First-principles data

Crystal; Symmetry; Case; experiment; Functional; Remark; Calculated minimum direct band gap [eV]
YAlTaNbO₈; No. 3; -1% uniaxial strain along [010]; -; PBE0@PBE; -; 6.230
SrTaNO2; Ama2; -; SrTaNO2 (perovskite, I4/mcm): optical gap 2.2 eV (diffuse reflectance); HSE06@PBE; -; 2.483
KBe₂BO₃F₂; No. 155; at 15 GPa; KBe2BO3F2 (R32) at ambient pressure: optical gap 8.43 eV (UV absorption edge); HSE06@PBE; -; 10.74
H₂CdSnO₄; No. 6; -; -; DFT-LDA; -; 1.148
MgCd₂Zn₃O₆; No. 8; +2.4% biaxial strain in the (100) plane; -; r2SCAN meta-GGA; -; 0.966
LaBiAl2O6; Fm-3m; -; -; HSE06@PBE; -; 3.812
Ba₂PbHfO₆; No. 123; -; -; HSE06@PBE; -; 2.262
wurtzite GaAs; P63mc; -; GaAs (sphalerite, F-43m): band gap 1.43 eV (at Γ); GW (G0W0@PBE); -; 0.963
MgZn3O4; Cm; -1.2% biaxial strain in the (100) plane; MgZn3O4 (alloy, P63mc): band gap 3.83 eV (film, optical absorption); HSE06@PBE; -; 3.126
ordered CdSe₀.₅Te₀.₅; No. 31; +2.25% shear strain between [001] and [100]; -; HSE06@PBE; -; 1.024
Y₃Al₅N₈; No. 8; -; -; r2SCAN meta-GGA; -; 3.002
HfSSe; C2/m; at 3 GPa; -; HSE06 hybrid DFT; doubtful: the step to a band edge, which was taken from another method's bands, may not hold here; 0.674
YSc₂InN₄; No. 99; -1.5% biaxial strain in the (001) plane; -; GW (G0W0@PBE); -; 1.243
14H-SiC; No. 156; -1.5% biaxial strain in the (10-10) plane; unstrained SiC (3C, F-43m): smallest direct gap 5.8 eV (X5v-X1c critical point transition, assigned with band calculation, reflectivity); HSE06@PBE; -; 3.924
ordered PbHf₀.₅Ti₀.₅O₃; No. 123; started as P4/mmm; -; DFT (PBEsol); -; 1.578
ordered In₀.₁₂₅Ga₀.₇₅Al₀.₁₂₅N; No. 111; +2.4% biaxial strain in the (001) plane; -; LAK; -; 1.977
ordered In₀.₅Ga₀.₂₅Al₀.₂₅N; No. 8; -; -; PBE0; -; 2.324
ordered Ga₀.₂₅Al₀.₇₅As; No. 38; -; Ga0.25Al0.75As (alloy, F-43m): smallest direct gap 2.42 eV (300 K, Schottky barrier photoresponse); GW (G0W0@PBE); -; 1.920
CuReO₄; No. 227; -; -; HSE06 hybrid DFT; -; 2.886
ordered AlAs₀.₅Sb₀.₅; No. 115; -; -; GW (G0W0@LDA); -; 1.086
GeSe; -; free-standing 2D crystal, -1% biaxial strain in its plane; -; HSE06 hybrid DFT; -; 3.347
halite (NaCl); -; -; band gap 8.5 eV; DFT (PBEsol); -; 4.995
CsYHgSe₃; No. 63; +2% biaxial strain in the (001) plane; unstrained CsYHgSe3 (orthorhombic, Cmcm): optical gap 2.54 eV (single crystal, (001) face); HSE06@PBE; -; 2.275
ordered Hf₀.₅Zr₀.₅O₂; No. 59; +6.75% shear strain between [100] and [001]; -; HSE06@PBE; -; 6.324